First-principles data

DFT-PBEsol gives Ga3AsSb2 (space group #119) a V/N of 26.5 A^3/atom. PET-OMat-S (machine-learned potential) gives Ga3Al3As2PSb3 (space group #157) a V/N of 26.2 A^3/atom. PBEsol+D3(BJ) predicts that Mg2SiGeP4 (space group I-4) has a V/N of 20.8 A^3/atom. DFT-PBE gives Al5NP4 (space group #44) a V/N of 18.4 A^3/atom. DFT (r2SCAN) gives Zn2Sn2AsP3 (space group C2) a V/N of 23.2 A^3/atom. PET-OMAD-S (machine-learned potential) predicts that β-AuSe has a V/N of 22.3 A^3/atom. As measured, it has a volume of 23.02 Å³/atom (diffraction). DFT-PBE gives InAl5 (space group C2/m) a V/N of 18.3 A^3/atom. DFT-PBEsol predicts that TiNbCN (space group #123) has a V/N of 10.2 A^3/atom.